## Li2Cu2NCl (space group Immm), +1.5% biaxial strain in the (010) plane
DFT-PBEsol results
remark: doubtful
orientationally averaged effective hole mass (harmonic average): 1.373 m0

## triclinic Co₃As₄O₁₄ (space group P1̄)
PBE+U results
largest atomic spin magnetic moment: 3.090 Bohr magnetons

## tetragonal LaFeSi (space group P4/nmm)
DFT-PBE results
near-Fermi-level density of states (DOS, window half-width ≈ 0.2 eV): 0.922 states/eV per atom

## lead monoxide (PbO), two-dimensional crystal, uniaxial ΔL/L_0 = -2.4% along the in-plane direction orthogonal to a shortest lattice vector
HSE03 results
ionization energy: 5.3 eV

## cubic V₃Mn₃B (space group Fd3̄m)
DFT-PBE results
largest atomic spin magnetic moment: 1.150 Bohr magnetons

## monoclinic HfTi₂O₆ (space group C2)
DFT-PBEsol results
length of lattice vector a: 10.27 Å
crystal density: 3.275 g/cc
average nearest-neighbour interatomic distance: 1.821 Å
conventional unit-cell parameter β: 90.91 degrees

## hexagonal RbFeCl₃ (space group P6₃/mmc)
HSEsol results
net magnetic moment μ: 0.8 μB/atom

## tetragonal Sc₃AlN₄ (space group P4/mmm)
SevenNet-0 (machine-learned potential) results
Hill-averaged shear modulus G_H: 123.4 GPa
Hill Young's modulus E_H: 311.4 GPa
elastic stiffness constant C11: 399.0 GPa
elastic stiffness constant C12: 131.9 GPa
elastic stiffness constant C13: 136.2 GPa
elastic stiffness constant C33: 353.4 GPa

## Co2Pt5NiSi8 (space group Cm), +2% uniaxial strain along [100], other dimensions held
DFT-PBEsol results
average nearest-neighbour interatomic distance: 2.332 Å
d_min(Ni–first shell): 2.364 Å
maximum first-shell bond length around nickel: 2.853 Å

## Na2TaNbO6 (space group R3)
MACE-MPA-0 (machine-learned potential) results
remark: without LO-TO splitting
highest Γ-point phonon frequency: 906 cm^-1

## YGaAl2N4 (space group Pmm2), on the lattice of YScAl2N4
DFT-PBEsol results
average nearest-neighbour interatomic distance: 2.080 Å
mean distance d_avg of the 6 nearest atoms from the Ga site: 2.251 Å

## wurtzite magnesium sulphide (space group P6₃mc), (0001) in-plane biaxial strain of +1.6%
DFT-PBEsol results
remark: without LO-TO splitting
highest Γ-point phonon frequency: 331 cm^-1
measured: unstrained MgS (Fm-3m): highest zone-centre phonon = 240 cm⁻¹ (infrared spectroscopy)

## monoclinic Ge₉Si₂C₅ (space group Pm), under an applied pressure of 4 GPa
optB88-vdW results
calculated energy band gap: 0.0 eV

## chalcopyrite copper indium diselenide (space group I4̄2d), uniaxial strain ε = +0.75% along [110]
PBEsol+D3(BJ) results
mean atomic volume: 23 Å³/atom
measured: unstrained CuInSe2 (I-42d): volume = 24.29 Å³/atom (diffraction)

## orthorhombic tantala (Ta₂O₅) (space group Pmm2), (001) in-plane biaxial strain of +2.4%
PW91 results
calculated energy band gap: 1.8 eV
measured: unstrained Ta2O5 (Amm2): band gap = 4.0 eV (powder, diffuse reflectance)

## Sb2Se2Te (space group R3m)
DFT (LDA) results
E_form: -0.2 eV/atom